r2SCAN+D3(BJ) run on In₂GaAs₂Sb (Imm2, #44), (010)-oriented surface, thickness t = 12.9 Å finished: electron affinity χ = 3.92 eV
optB88-vdW run on 4H-NbSe₂ (P6̄m2, #187), 2D sheet, 3-layer finished: WF = 5.82 eV; vs observed: NbSe2 (P63/mmc): work function = 5.9 eV
GGA-PBE run on AgAsO₃ (C2/c, #15) finished: lattice parameter along the a axis = 11.46 Å, b-axis length = 11.08 Å, lattice constant c = 5.202 Å, volumetric mass density = 4.833 g cm⁻³, average nearest-neighbor distance = 1.809 Å, β angle of the conventional unit cell = 106.4 degrees
PBEsol+D3(BJ) run on ordered In₀.₄Ga₀.₄Al₀.₂As (Cm, #8) (remark: doubtful: the gap is so narrow that the bands may be inverted) finished: directionally averaged hole effective mass (harmonic mean) = 0.056 m₀
GGA-PBEsol run on AlN, (101̄0)-oriented surface, thickness t = 16.2 Å finished: ionization potential (IP) = 5.73 eV; vs observed: AlN (P63mc): ionisation energy = 9.5 eV (air-exposed epitaxial film, unchanged after sputter and anneal, synchrotron ARUPS)
GGA-PBE run on LaYTa2O8 (P2), neutral La interstitial, 24-atom cell finished: largest host-atom relaxation distance = 0.969 Å
RPBE run on ordered Al₀.₅Ga₁.₅BP₃ (Pm, #6) (remark: doubtful: it includes the strain energy of another functional's geometry) finished: excess enthalpy over a mechanical mixture of Pm Ga₂BP₃ and Pm Al₂BP₃ = 2.474 meV/atom
GGA-PBEsol run on ZrTaC₂ (P4/mmm, #123) (remark: doubtful: it includes the strain energy of another functional's geometry) finished: ΔEf = -0.82 eV per atom